Crystal; Space group; Case; Functional; Remark; Result; experiment
Zr3SeTe5; P3m1, #156; +0.8% biaxial strain in the (0001) plane; r²SCAN+D3(BJ); -; "N(E) within ~0.2 eV of E_F 0.187 states/eV per atom; elastic strain energy 1.257 meV per atom; half-trace of the in-plane stress tensor (compression negative) 0.809 GPa"; -
RbNaZn2P2; P-3m1, #164; -; DFT-PBEsol; doubtful; "⟨ε_∞⟩ 8.607; direction-averaged n(0) 2.934"; -
Tl2SCl6; Immm, #71; -; DFT (r2SCAN); -; cell volume per atom 26 Å^3/atom; -
W4Ru; I4/mmm, #139; -; hybrid DFT (HSE06); doubtful: it includes the strain energy of another functional's geometry; formation energy from the elements 0.2 eV per atom; -
BaAgAl2; R-3m, #166; -; MS2; doubtful: it includes the strain energy of another functional's geometry; formation energy from the elements -0.2 eV per atom; -
Na2In2SeTe3; C2, #5; -; DFT (r2SCAN); -; average electron effective mass 0.24 m₀; -
W5Ru3; Pm, #6; -; DFT (LDA); -; N(E) within ~0.2 eV of E_F 0.842 states/eV per atom; -
InAl2N3; P3m1, #156; +1% uniaxial strain along [0001]; hybrid DFT (HSE06); -; computed lowest direct bandgap 2.222 eV; -
Zn2Al2S2Se3; P-3m1; -; HSE06+D3; -; lowest Γ-point phonon frequency excluding acoustic modes (imaginary reported as negative) -40.62 cm⁻¹; -
MgZr3; I4/mmm; -0.75% biaxial strain in the (001) plane; PET-MAD-S 1.6 (machine-learned potential); -; "elastic strain energy 0.395 meV per atom; half-trace of the in-plane stress tensor (compression negative) -0.393 GPa"; -
Ga5P4Sb; I-4m2, #119; on the lattice of Ga5As4Sb; DFT (r2SCAN); without LO-TO splitting; highest phonon wavenumber at q = 0 (without LO–TO splitting) 339 cm⁻¹; -
NbTi3Ge2; I4mm, #107; -; WC; -; N(E) within ~0.2 eV of E_F 0.788 states/eV per atom; -
2H-WSe2; -; +6.75% shear strain between [1-100] and [11-20]; r²SCAN+D3(BJ); -; "elastic strain energy 23.60 meV per atom; shear stress component 5.427 GPa"; -
CaS3; Aea2; -2.25% biaxial strain in the (001) plane; r²SCAN+D3(BJ)-ATM; doubtful; ε_s 13; -
LaPtSi3; Fmm2; -; DFT (r2SCAN); -; cell volume per atom 18 Å^3/atom; -
Pb3SnO6; R-3, #148; at 1.5 GPa; hybrid DFT (HSE06); -; volumetric strain -1.196 %; -
marcasite-type NiSe2; Pnnm; -; PBEsol+DMFT; -; "maximum dynamically screened moment of a d shell in the paramagnetic state 0.246 μ_B; maximum instantaneous local moment of a d shell 1.085 μ_B; quasiparticle mass renormalisation 1.476"; -
Pb3MgGeTe5; R3m; on the lattice of Pb3MgSnTe5; PET-OMat-S (machine-learned potential); without LO-TO splitting; highest phonon wavenumber at q = 0 (without LO–TO splitting) 198 cm⁻¹; -
Al5As2P3; R3m; +1.5% biaxial strain in the (0001) plane, other dimensions held; DFT (r2SCAN); without LO-TO splitting; highest phonon wavenumber at q = 0 (without LO–TO splitting) 453 cm⁻¹; -
Hg2SnSiAs4; I-4, #82; -1% biaxial strain in the (001) plane; DFT-PBEsol; without LO-TO splitting; highest phonon wavenumber at q = 0 (without LO–TO splitting) 361 cm⁻¹; -
In5SnSb3Te; P1, #1; -; DFT (r2SCAN); -; lowest Γ-point phonon frequency excluding acoustic modes (imaginary reported as negative) 47.37 cm⁻¹; -
Hf3SSe3Te2; P3m1, #156; -; DFT (LDA); -; cell volume per atom 24 Å^3/atom; -
TiRh5; Cmmm, #65; +2% uniaxial strain along [001]; DFT (LDA); -; "N(E) within ~0.2 eV of E_F 1.063 states/eV per atom; elastic strain energy 4.776 meV per atom; uniaxial stress σ (positive in tension) 5.516 GPa"; -
ilmenite-type MgGeO3; R-3; -; DFT (r2SCAN); without LO-TO splitting; highest phonon wavenumber at q = 0 (without LO–TO splitting) 714 cm⁻¹; highest zone-centre phonon = 719 cm⁻¹ (powder, 293 K, Raman spectroscopy)